At the PBEsol level, Sr2ZnN2 (I4/mmm) (+0.75% biaxial strain in the (001) plane) (remark: without LO-TO splitting) shows a maximum zone-center phonon frequency (no LO-TO splitting) of 665 cm⁻¹. At the r²SCAN level, IrRhAl2 (P3m1) (remark: without LO-TO splitting) shows a maximum zone-center phonon frequency (no LO-TO splitting) of 389 cm⁻¹. At the PET-OMat-S (machine-learned potential) level, SrCAs2 (R-3m, rhombohedral) (remark: without LO-TO splitting) shows a maximum zone-center phonon frequency (no LO-TO splitting) of 1074 cm⁻¹. At the PBEsol level, Hf2ZrTaN4 (I-4m2, tetragonal) (remark: without LO-TO splitting) shows a maximum zone-center phonon frequency (no LO-TO splitting) of 572 cm⁻¹. According to PBEsol, TaNb2C3 (P-3m1, trigonal) (remark: without LO-TO splitting) has a maximum zone-center phonon frequency (no LO-TO splitting) of 664 cm⁻¹. At the PBEsol level, potarite (PdHg) (P4/mmm) (remark: without LO-TO splitting) shows a maximum zone-center phonon frequency (no LO-TO splitting) of 167 cm⁻¹. At the r²SCAN level, Mo3Al5 (P4/mmm) (remark: without LO-TO splitting) shows a maximum zone-center phonon frequency (no LO-TO splitting) of 375 cm⁻¹. At the PBEsol level, sphalerite zinc(II) selenide (at 1.5 GPa) (remark: without LO-TO splitting) shows a maximum zone-center phonon frequency (no LO-TO splitting) of 219 cm⁻¹. When ZnSe (zinc blende, F-43m) at ambient pressure is measured, the highest zone-centre phonon is 205 cm⁻¹ (powder, 300 K, Raman scattering). According to r²SCAN, CsCl-type ZrRu (remark: without LO-TO splitting) has a maximum zone-center phonon frequency (no LO-TO splitting) of 187 cm⁻¹. At the PBEsol level, half-Heusler LiAlSi (under biaxial strain of -1% in the (110) plane) (remark: without LO-TO splitting) shows a maximum zone-center phonon frequency (no LO-TO splitting) of 386 cm⁻¹. At the RPBE level, tetragonal diplatinum silicide (remark: without LO-TO splitting) shows a maximum zone-center phonon frequency (no LO-TO splitting) of 314 cm⁻¹. At the PET-OMat-S (machine-learned potential) level, ordered Ta0.5Nb0.5C (P-6m2, hexagonal) (remark: without LO-TO splitting) shows a maximum zone-center phonon frequency (no LO-TO splitting) of 651 cm⁻¹. According to PET-OMAD-S (machine-learned potential), cubic trivanadium silicide (remark: without LO-TO splitting) has a maximum zone-center phonon frequency (no LO-TO splitting) of 353 cm⁻¹. At the PET-OMat-S (machine-learned potential) level, WMoCuAl5 (P4/mmm, tetragonal) (remark: without LO-TO splitting) shows a maximum zone-center phonon frequency (no LO-TO splitting) of 382 cm⁻¹. At the PBEsol level, 2H-SiC (P63mc) (at 3 GPa) (remark: without LO-TO splitting) shows a maximum zone-center phonon frequency (no LO-TO splitting) of 839 cm⁻¹. Measurements on SiC (3C (zinc blende), F-43m) at ambient pressure find a highest zone-centre phonon of 797.5 cm⁻¹ (292 K, FTIR reflectance). At the PBEsol level, InGa2As3 (I-4m2, tetragonal) (remark: without LO-TO splitting) shows a maximum zone-center phonon frequency (no LO-TO splitting) of 250 cm⁻¹. At the LDA level, LiRuAl2 (Fm-3m, cubic) (remark: without LO-TO splitting) shows a maximum zone-center phonon frequency (no LO-TO splitting) of 457 cm⁻¹. At the PET-OMAD-S (machine-learned potential) level, LaNi2Si2 (I4/mmm, tetragonal) (remark: without LO-TO splitting) shows a maximum zone-center phonon frequency (no LO-TO splitting) of 334 cm⁻¹. According to PBEsol, strontium digallide (P6/mmm, hexagonal) (remark: without LO-TO splitting) has a maximum zone-center phonon frequency (no LO-TO splitting) of 224 cm⁻¹. At the SevenNet-l3i5 (machine-learned potential) level, CuRu3 (P4/mmm, tetragonal) (remark: without LO-TO splitting) shows a maximum zone-center phonon frequency (no LO-TO splitting) of 276 cm⁻¹. At the PBEsol level, ZrGeC2 (R3m) (remark: without LO-TO splitting) shows a maximum zone-center phonon frequency (no LO-TO splitting) of 691 cm⁻¹. According to MACE-MPA-0+D3(BJ) (machine-learned potential), GaBPSb (P3m1, trigonal) (remark: without LO-TO splitting) has a maximum zone-center phonon frequency (no LO-TO splitting) of 447 cm⁻¹. At the PBEsol level, TiTaCN (P4/mmm, tetragonal) (remark: without LO-TO splitting) shows a maximum zone-center phonon frequency (no LO-TO splitting) of 631 cm⁻¹. According to PBEsol, chalcopyrite LGSe (remark: without LO-TO splitting) has a maximum zone-center phonon frequency (no LO-TO splitting) of 343 cm⁻¹.